Computed values

## GeSi3TiV (C2, No. 5)
GGA-PBEsol results
bulk modulus: 160 GPa

## ClNbS3Se2W2 (Pm, No. 6)
r2SCAN+rVV10 results
bulk modulus: 54 GPa

## Os2P2Th (P3_221, No. 154)
r2SCAN+rVV10 results
bulk modulus: 207 GPa

## Mo3O8 (P21/m)
r2SCAN+U results
bulk modulus: 113 GPa

## HfS2 (P6_3mc, No. 186)
r2SCAN+D4 results
bulk modulus: 34 GPa
experimental value: HfS2 (P-3m1): bulk modulus 31.9 GPa

## D019 Fe3Sn (P6_3/mmc, No. 194)
r²SCAN results
bulk modulus: 117 GPa

## CuGd3O6 (P-1, No. 2)
r²SCAN results
bulk modulus: 138 GPa

## CoO3Si (R-3, No. 148)
r2SCAN+U results
bulk modulus: 223 GPa

## KPdSe (P2_1/c, No. 14)
r²SCAN results
bulk modulus: 27 GPa

## NaHf2TaN4 (P63/mmc)
r²SCAN results
bulk modulus: 182 GPa

## GdGe38NaS32Se8 (P1, No. 1)
r²SCAN results
bulk modulus: 25 GPa

## CuMg32O40V7 (P4/m, No. 83)
r2SCAN+U results
bulk modulus: 170 GPa

## BFe (Pccn, No. 56)
r²SCAN results
bulk modulus: 226 GPa
experimental value: BFe (Pnma): bulk modulus 248 GPa (powder, X-ray diffraction in a diamond anvil cell to 24 GPa)

## Ca3Lu4O9 (C2/m, No. 12)
r²SCAN results
bulk modulus: 139 GPa

## Ag15Al7B8GdHO32 (P1, No. 1)
r²SCAN results
bulk modulus: 135 GPa

## O4PbSc2 (Pnma, No. 62)
r²SCAN results
bulk modulus: 151 GPa